First-principles data

When ZrSnS3 (space group Pnma) is calculated with r2SCAN+D4, the computed band gap is 1.2 eV. Experiment gives it a band gap of 1.21 eV (powder, optical measurement). We ran B3LYP on Li<sub>2</sub>EuGeS<sub>4</sub> (space group No. 121) and found that its computed smallest valence-to-conduction band separation at the same k-point is 2.51 eV. When orthorhombic LaScO<sub>3</sub> (space group No. 62) is calculated with B3LYP, the computed smallest valence-to-conduction band separation at the same k-point is 6.06 eV. As measured, LaScO3 (Pnma) has a band gap of 6.0 eV (onset of optical conductivity). We ran RPBE on inyoite (CaB<sub>3</sub>O<sub>3</sub>(OH)<sub>5</sub>·4H<sub>2</sub>O) (remark: it relaxed far from the starting structure) and found that its average volume per atom is 10 Å³ per atom.